{"compound": "FeI2", "space_group": "P-3m1", "measured": "a = 4.03, c = 6.75 Å (CdI2 type, 298 K)", "method": "DFT (PBE)", "lattice constant a [Å]": 4.022, "lattice constant c [Å]": 7.588}
{"compound": "orthorhombic HoCoO3", "measured": "a = 5.416, b = 7.375, c = 5.144 Å (diffraction, on the paper's own axes)", "method": "DFT (PBEsol)", "lattice constant a [Å]": 5.434, "lattice constant b [Å]": 7.275, "lattice constant c [Å]": 5.041}
{"compound": "CeSn3", "space_group": "Pm-3m", "measured": "a = 4.711 Å (cubic)", "method": "vdW-DF2", "lattice constant a [Å]": 4.950}
{"compound": "K2Sn2S5", "space_group": "C2/c", "method": "HSE06+D3", "lattice constant a [Å]": 10.960, "lattice constant b [Å]": 7.572, "lattice constant c [Å]": 11.468, "cell angle β [degrees]": 108.11}
{"compound": "tetragonal CsAuBr3 perovskite", "space_group": "I4/mmm", "measured": "a = 7.787 Å (tetragonal distorted perovskite, single crystal, 298 K, single-crystal X-ray diffraction)", "method": "DFT (PBEsol)", "lattice constant a [Å]": 7.648, "lattice constant c [Å]": 11.271}
{"compound": "Th7Rh3", "space_group": "P63mc", "measured": "a = 10.031, c = 6.287 Å (D102)", "method": "BEEF-vdW", "lattice constant a [Å]": 10.079, "lattice constant c [Å]": 6.328}
{"compound": "PbAlO(BO3)", "space_group": "Pnma", "measured": "a = 6.921, b = 5.713, c = 8.021 Å (295 K, powder neutron diffraction, on the paper's own axes)", "method": "r2SCAN0", "lattice constant a [Å]": 7.044, "lattice constant b [Å]": 5.706, "lattice constant c [Å]": 7.953}
{"compound": "NaSc(SeO3)2", "space_group": "Pnma", "measured": "a = 12.807, b = 5.465, c = 8.141 Å (298 K, diffraction, on the paper's own axes)", "method": "r2SCAN+rVV10", "lattice constant a [Å]": 12.641, "lattice constant b [Å]": 5.480, "lattice constant c [Å]": 8.083}
{"compound": "sillenite-type Bi12TiO20", "measured": "a = 10.176 Å (γ, bcc sillenite)", "method": "MS2", "lattice constant a [Å]": 10.155}
{"compound": "Ba3Dy2P4S16", "space_group": "Pbcn", "measured": "a = 19.112, b = 10.265, c = 12.602 Å (293 K, diffraction, on the paper's own axes)", "method": "vdW-DF3-opt2", "lattice constant a [Å]": 18.984, "lattice constant b [Å]": 10.202, "lattice constant c [Å]": 12.556}
{"compound": "D022 NbAl3", "space_group": "I4/mmm", "measured": "a = 3.841, c = 8.609 Å (D0_22)", "method": "DFT (PBEsol)", "lattice constant a [Å]": 3.823, "lattice constant c [Å]": 8.569}
{"compound": "Na2ZnGe2Se6", "space_group": "I4/mcm", "measured": "a = 7.757, c = 18.734 Å (293 K, diffraction)", "method": "r2SCAN0", "lattice constant a [Å]": 7.858, "lattice constant c [Å]": 18.821}
{"compound": "SmPd2Al3", "space_group": "P6/mmm", "measured": "a = 5.397, c = 4.199 Å (single crystal, 20 K, single-crystal neutron diffraction)", "method": "rev-vdW-DF2", "lattice constant a [Å]": 5.409, "lattice constant c [Å]": 4.219}
{"compound": "SbSBr", "space_group": "Pnma", "measured": "a = 8.178, b = 3.934, c = 9.7 Å (diffraction, on the paper's own axes)", "method": "DFT (r2SCAN)", "lattice constant a [Å]": 8.526, "lattice constant b [Å]": 3.973, "lattice constant c [Å]": 10.034}
{"compound": "cubic Laves phase LaAl2", "space_group": "Fd-3m", "measured": "a = 8.149 Å (powder XRD)", "method": "vdW-DF-cx", "lattice constant a [Å]": 8.076}
{"compound": "Cs2Cd3Te4", "space_group": "Ibam", "measured": "a = 6.667, b = 13.01, c = 15.39 Å (diffraction, on the paper's own axes)", "method": "DFT (PBEsol)", "lattice constant a [Å]": 6.691, "lattice constant b [Å]": 13.129, "lattice constant c [Å]": 15.290}
{"compound": "A15 Ti3Ir", "space_group": "Pm-3n", "measured": "a = 5.012 Å (A15)", "method": "r2SCAN+D4", "lattice constant a [Å]": 4.992}
{"compound": "ZrSiS", "space_group": "P4/nmm", "measured": "a = 3.546, c = 8.055 Å (tetragonal layered)", "method": "OFR2", "lattice constant a [Å]": 3.542, "lattice constant c [Å]": 8.066}
{"compound": "Bi2WO6", "space_group": "Pca21", "measured": "a = 5.441, b = 16.44, c = 5.47 Å (298 K, powder XRD, on the paper's own axes)", "method": "revPBE+D3", "lattice constant a [Å]": 5.484, "lattice constant b [Å]": 16.494, "lattice constant c [Å]": 5.474}
{"compound": "hexagonal NbB2", "measured": "a = 3.089, c = 3.303 Å (ε, hexagonal)", "method": "DFT (LDA)", "lattice constant a [Å]": 3.075, "lattice constant c [Å]": 3.274}
{"compound": "KInSe2", "space_group": "C2/c", "method": "hybrid DFT (HSE06)", "lattice constant a [Å]": 11.578, "lattice constant b [Å]": 11.586, "lattice constant c [Å]": 15.778, "cell angle β [degrees]": 99.53}
{"compound": "hausmannite (Mn3O4)", "measured": "a = 5.76, c = 9.44 Å (hausmannite)", "method": "BEEF-vdW", "lattice constant a [Å]": 5.795, "lattice constant c [Å]": 9.716}
{"compound": "ZrPd", "space_group": "Cmcm", "method": "HSE06+D3", "lattice constant a [Å]": 3.244, "lattice constant b [Å]": 10.270, "lattice constant c [Å]": 4.318}
{"compound": "Ba2SmInSe5", "space_group": "Cmc21", "measured": "a = 4.287, b = 18.805, c = 13.25 Å (153 K, diffraction, on the paper's own axes)", "method": "BLYP", "lattice constant a [Å]": 4.407, "lattice constant b [Å]": 19.812, "lattice constant c [Å]": 13.814}